r2SCAN meta-GGA run on Hf3SnO8 (I-42m), +1.2% biaxial strain in the (001) plane finished: low-frequency dielectric constant = 119.7; vs lab value: unstrained Hf3SnO8 (alloy, Pbcn): static permittivity 13 (dielectric measurement)
DFT (PBEsol) run on Sr3SSe2 (Immm, No. 71) finished: direction-averaged hole mass mh (harmonic mean) = 0.435 m_0, G_VRH = 30.86 GPa, Young's modulus (Voigt–Reuss–Hill average) = 76.18 GPa, Poisson's ratio (Voigt–Reuss–Hill average) = 0.234, vL (polycrystal) = 4.510 km/s
r2SCAN meta-GGA run on Ba3Sr3S2Se4 (C2, No. 5) finished: cell volume per atom = 32.6 A^3/atom
MS-PBEl run on Mg3Ir2PdIn3 (P-62m, No. 189) finished: ΔHf = -0.31 eV/atom
WC run on Pt2PdGa (P4/mmm, No. 123) finished: cell volume per atom = 14.8 A^3/atom
r2SCAN meta-GGA run on CsInCl3 (Fm-3m, No. 225) finished: cell volume per atom = 33.2 A^3/atom
r2SCAN meta-GGA run on YTaO4 (I41/amd, No. 141) (remark: doubtful) finished: direction-averaged hole mass mh (harmonic mean) = 4.997 m_0
HSE06 hybrid DFT run on SrZrP2O8 (C2/m, No. 12), using the BaZrP2O8 cell parameters finished: calculated Eg = 5.83 eV